Simulation summary

HSE06 predicts that Al2MgO4 spinel (Fd-3m) (with r2SCAN cell and atomic positions) has a computed band gap of 7.17 eV.
HSE06+D3 predicts that VNa3B6O13 (P2_12_12_1) has a computed band gap of 5.32 eV.
an optimally tuned hybrid gives InSmBa2Se5 (Cmc2_1) (r2SCAN+rVV10 optimized structure) (remark: 4f levels left out) a computed band gap of 2.54 eV.
Measurements on OsSi (P213) find a band gap of 0.34 eV (direct). HSE06 gives B20 OsSi a computed band gap of 1.14 eV.
PBE0 predicts that spinel MnCr2S4 (Fd-3m) has a computed band gap of 2.64 eV.
As measured, SnS (Pnma) has a band gap of 1.1 eV. rVV10 predicts that alpha-SnS (Pnma) has a computed band gap of 0.95 eV.
As measured, HgCl (I4/mmm) has a band gap of 3.5 eV. G₀W₀@r2SCAN, plus r2SCAN's shift by spin-orbit coupling predicts that HgCl (I4/mmm) (r2SCAN+rVV10 optimized structure) has a computed band gap of 4.00 eV.
r2SCANh predicts that Ba3P3O10Cl (Pca2_1) (with r2SCAN cell and atomic positions) has a computed band gap of 6.86 eV.
LC-ωPBE predicts that PdCs2Se8 (I4_1/acd) (r2SCAN+rVV10 optimized structure) has a computed band gap of 6.81 eV.
As measured, KAg2PS4 (I-42m) has a band gap of 2.92 eV (powder, optical absorption edge). r2SCANh predicts that KAg2PS4 (I-42m) has a computed band gap of 2.28 eV.
r2SCAN+U, with Ce³⁺ and U = 5 eV gives CeWO4Cl (Pc) a computed band gap of 3.33 eV.
In the lab, SnZnAs2 (I-42d) shows a band gap of 0.7 eV. G₀W₀@HSE06 predicts that chalcopyrite SnZnAs2 (r2SCAN+rVV10 optimized structure) has a computed band gap of 0.90 eV.
r2SCAN0 predicts that double perovskite TiMgLa2O6 (with r2SCAN cell and atomic positions) has a computed band gap of 6.02 eV.
When CuSCN (phase not stated) is measured, the band gap is 3.4 eV. HSE06+D3 predicts that CuSCN (Pbca) has a computed band gap of 3.74 eV.
PBE predicts that CsSbS2 (P21/c) has a computed band gap of 1.73 eV.
When NaH3Se2O6 (P21/c) is measured, the optical gap is 4.95 eV (α, single crystal, 293 K, optical absorption edge). MS2 gives NaH3Se2O6 (P2_1/c) a computed band gap of 4.60 eV.
Measurements on Ag5IO6 (R-3c) find a band gap of 1.4 eV (optical). optB86b-vdW predicts that Ag5IO6 (R-3c) has a computed band gap of 0.09 eV.
Experimentally, Pb5Ge3O11 (P3) has a band gap of 3.2 eV (single crystal, approximate). revPBE predicts that Pb5Ge3O11 (P3) has a computed band gap of 2.67 eV.
QSGW with the vertex predicts that Li2SiO3 (Cmc2_1) (with r2SCAN cell and atomic positions) has a computed band gap of 9.72 eV.
As measured, VNdO4 (I41/amd) has an optical gap of 3.72 eV (zircon, single crystal, 298 K, direct, optical absorption). an optimally tuned hybrid gives VNdO4 (I4_1/amd) (with r2SCAN cell and atomic positions) (remark: 4f levels left out) a computed band gap of 5.20 eV.
In experiments on FeYO3 (Pnma), the band gap is 2.6 eV (n-type). G₀W₀@r2SCAN with spin-orbit coupling predicts that orthorhombic FeYO3 (after r2SCAN+U structural relaxation) has a computed band gap of 2.87 eV.
HSE06 gives tetragonal CsAuCl3 perovskite (I4/mmm) a computed band gap of 1.87 eV.
In the lab, Si3N4 (Fd-3m) shows a band gap of 4.8 eV (c (cubic)). evGW0 gives γ-Si3N4 (with r2SCAN cell and atomic positions) a computed band gap of 5.59 eV.
SCAN predicts that kyawthuite (BiSbO4) (C2/c) has a computed band gap of 3.26 eV.